DFT results

- Si2O(SO4)3 (P6322): r2SCAN formation enthalpy -1.75 eV per atom
- LaCrS3 (Pnma): r2SCAN net magnetization 0.00 Bohr magnetons per atom
- FMn$_{2}$P$_{2}$Rb$_{3}$ (I4/mmm): r2SCAN atomic volume 25.2 Å3/atom
- Ag$_{2}$O$_{4}$S (Fddd): r²SCAN+rVV10 atomic volume 13.0 Å3/atom [measured: volume 13.40 Å³/atom (diffraction)]
- Li3Al2CrO6 (C2/m): r2SCAN bulk modulus K 151 GPa
- ScC8N (Pmma): r2SCAN crystal density 2.32 g/cm^3, decomposition energy ΔE$_{d}$ (compound minus competing phases) 235 meV per atom, cohesive energy (E$_{coh}$) 7.17 eV per atom, electronic DOS g(E$_{F}$) 0.04 per eV per atom
- Cs$_{2}$HgS$_{2}$ (I4/mmm): PBE formation enthalpy -0.91 eV per atom
- CsPdSn (I$\bar{4}$2m): r2SCAN formation enthalpy -0.27 eV per atom